First-principles data

[RPA@r2SCAN] GaCu3 [Pm-3m]: ΔH_f = -0.13 eV atom⁻¹
[DFT-r2SCAN] orthorhombic HfIn3 [Fmmm]: a = 5.992 angstrom, cell parameter along the b axis = 6.002 angstrom, lattice parameter c = 9.809 angstrom, density ρ = 9.845 g cm⁻³, average nearest-neighbour interatomic distance = 2.996 angstrom, average distance d_avg from Hf to the 12 nearest atoms = 3.161 angstrom
[DFT-PBEsol] tetragonal InSc3Ag2 [P4/mmm] (remark: without LO-TO splitting): maximum zone-center phonon frequency (no LO-TO splitting) = 222 1/cm
[DFT-r2SCAN] alpha-AgGaO2 [R-3m], +3% shear strain between [11-20] and [0001] (remark: without LO-TO splitting): maximum zone-center phonon frequency (no LO-TO splitting) = 670 1/cm [measured: unstrained AgGaO2 (3-layer polytype, R-3m): highest zone-centre phonon = 674 cm⁻¹ (powder, Raman)]
[HSE06+BSE] tetragonal Li2HgBr4 [I-42m]: ground-state direct-exciton binding energy = 0.830 eV, energy of the lowest optically active exciton = 2.654 eV, index of refraction n at a wavelength of 589 nm accounting for electron-hole attraction = 2.211
[PET-OMat-S (machine-learned potential)] tetragonal TaPd [P4/nmm]: volume = 16.7 Å3/atom
[PBEsol+SOC] tetragonal BaVNiP2 [I-4m2]: magnetization M = 0.19 μB/atom
[DFT-HSE06] cubic Fe2Ni [Fd-3m] (remark: doubtful; without LO-TO splitting): maximum zone-center phonon frequency (no LO-TO splitting) = 452 1/cm
[vdW-DF2] tetragonal Sr3ZnN2O [P4/mmm]: ΔH_f = -1.66 eV atom⁻¹
[DFT-PBEsol] trigonal LiPd2Ni9 [P-3m1]: elastic stiffness coefficient c13 = 104.7 GPa, elastic stiffness coefficient c33 = 357.6 GPa, elastic stiffness coefficient c44 = 76.11 GPa, largest atomic spin magnetic moment = 0.623 μ_B, Poisson's ratio from the Hill-averaged bulk and shear moduli = 0.296, longitudinal sound velocity v_l (polycrystalline) = 5.846 km s⁻¹
[v2-sregTM] fcc Ru: DOS within ~0.4 eV of E_F = 1.115 states/eV per atom
[DFT-PBEsol] bcc Mo, -1.5% [001] uniaxial strain: DOS within ~0.2 eV of E_F = 0.627 states/eV per atom, average Fermi velocity = 7.987 10⁵ m/s, direction-averaged ω_p = 8.891 eV, bare in-plane plasma frequency ω_p,ab = 8.848 eV, Drude ħω_p (c-axis component) = 8.977 eV, ρ_0λ averaged over transport directions = 5.816 10⁻¹⁶ Ω m² [measured: Mo (Im-3m): product of resistivity and mean free path = 6.2 10⁻¹⁶ Ω m² (film, 295 K, by Fuchs' model, Fuchs-Sondheimer fit of resistivity against thickness); unstrained Mo (Im-3m): plasma energy = 7.5 eV, plasma energy = 5.78 eV (from infrared Drude fit, optical), plasma energy = 7.2 eV (295 K, Drude fit)]
[DFT-PBEsol] YCu4Si2 [I4/mmm]: bulk modulus K = 128 GPa
[DFT (LDA)] Cu2Al3 [P-3m1]: computed VBM–CBM gap = 0.00 eV
[LAK] monoclinic HfZrNiS4 [Cm], +2% equibiaxial strain in (001): computed VBM–CBM gap = 0.41 eV
[vdW-DF3-opt1] orthorhombic Pd6CuAu2Zn3 [Cmmm]: DOS within ~0.4 eV of E_F = 0.290 states/eV per atom, excess enthalpy over a mechanical mixture of P4/mmm Pd2AuZn and P4/mmm Pd2CuZn = 14.59 meV/atom